Calculated properties

* SnAg<sub>2</sub>K<sub>2</sub>Se<sub>4</sub> in P2/c, #13: hybrid DFT (HSE06) computed least direct gap 1.79 eV
* spinel Ga<sub>2</sub>CdO<sub>4</sub>: DFT (r2SCAN) computed least direct gap 2.45 eV [expt.: band gap 3.5 eV (powder, diffuse reflectance)]
* Ge<sub>2</sub>Te<sub>3</sub> in C2, #5: hybrid DFT (HSE06) computed least direct gap 1.58 eV
* KCaCO<sub>3</sub>F in P-6m2, #187: hybrid DFT (HSE06) computed least direct gap 6.17 eV
* monticellite (CaMgSiO4) in Pnma: hybrid DFT (HSE06) computed least direct gap 6.53 eV
* ScInTe3 in Cmc21: hybrid DFT (HSE06) computed least direct gap 1.27 eV
* KIrF6 in R-3: hybrid DFT (HSE06) computed least direct gap 2.01 eV
* AlAgTe<sub>2</sub> in I-42d, #122: hybrid DFT (HSE06) computed least direct gap 2.06 eV [expt.: band gap 2.27 eV (300 K, room-temperature measurement quoted from Tell et al.)]